Q: What does r2SCAN+rVV10 give for pyrochlore Pt2Eu2O7?
A: The D_calc is 9.89 g/cm3, the ΔE vs. competing phases is -149 meV per atom, the cohesive energy (E_coh) is 5.34 eV per atom and the N(EF) is 0.41 per eV per atom.

Task: estimate the GGA-PBE result for Tl3Nd5 (I4/mcm).
Answer: cell volume per atom 31 Å^3/atom

Q: What does r²SCAN give for Fe5As4 (P4mm)?
A: The D_calc is 6.53 g/cm3, the ΔE vs. competing phases is 123 meV per atom, the cohesive energy (E_coh) is 3.84 eV per atom and the N(EF) is 0.25 per eV per atom.

In the lab, SnTl4Te3 (I4/mcm) shows a volume of 31.84 Å³/atom (diffraction).
Task: estimate the GGA-PBE result for SnTl4Te3 (I4/mcm).
Answer: cell volume per atom 33 Å^3/atom

Task: estimate the r2SCAN+rVV10 result for Cu3LiSe3 (R-3m).
Answer: cell volume per atom 18 Å^3/atom

Task: estimate the r²SCAN result for CuNiSc3Si (P21/m).
Answer: D_calc 4.49 g/cm3, ΔE vs. competing phases 42 meV per atom, cohesive energy (E_coh) 4.76 eV per atom and N(EF) 0.57 per eV per atom

Task: estimate the r²SCAN result for Pd5Gd2Se2S6 (C222).
Answer: D_calc 6.57 g/cm3, ΔE vs. competing phases 38 meV per atom and cohesive energy (E_coh) 4.46 eV per atom

Q: What does r2SCAN+rVV10 give for MgCrAs (P4/nmm)?
A: The site magnetic moment (max.) is 3.36 μ_B, the μ_0M_s is 0.00 T, the unsigned degree of spin polarisation at EF is 0.0 % and the energy of the lowest non-ferromagnetic order relative to the ferromagnetic state is -429 meV per magnetic atom.

Task: estimate the r²SCAN result for Cs2WO4 (P-3m1).
Answer: net magnetic moment μ 0.0 μB/atom

Measurements on Al2HgS4 (I-4) find a volume of 22.07 Å³/atom (diffraction).
Task: estimate the the RPA on the volume (on PBEsol's orbitals) result for Al2HgS4 (Fd-3m).
Answer: volume in the random-phase approximation 19.54 Å^3/atom

Q: What does r2SCAN+rVV10 give for CsPb2InSe4 (Cmcm)?
A: The formation energy from the elements is -0.8 eV per atom.

Q: What does r²SCAN give for Ba2LuTaO6 (Fm-3m)?
A: The cell volume per atom is 15 Å^3/atom.

Q: What does r2SCAN+rVV10 give for Mg3Cl5F (P31m)?
A: The calculated bandgap energy is 6.1 eV.

Task: estimate the r²SCAN result for inverse perovskite AuK3O.
Answer: optical dielectric constant calculated with r2SCAN 4.36

Task: estimate the r²SCAN result for Zn4Ca3Si2 (Imm2).
Answer: D_calc 4.07 g/cm3, ΔE vs. competing phases 71 meV per atom, cohesive energy (E_coh) 2.77 eV per atom and N(EF) 0.37 per eV per atom

In experiments on AlGaO3 (alloy, R-3c), the band gap is 6.45 eV (film, XPS energy-loss onset).
Task: estimate the HSE result for AlGaO3 (P63/mmc).
Answer: calculated lowest direct bandgap 5.10 eV, D_calc 5.07 g/cm3 and ΔE vs. competing phases 52 meV per atom